crystal  space group  system  theory  mean atomic volume [Å³ per atom]  observed
B19 VPt  -  uniaxially strained by +1.6% along [010]  r2SCAN+SOC  14.1  unstrained VPt (P4/mmm): volume = 14.08 Å³/atom (diffraction)
Mg₆Pd₂Cu  P3̄m1, No. 164  -  HISS  17.7  -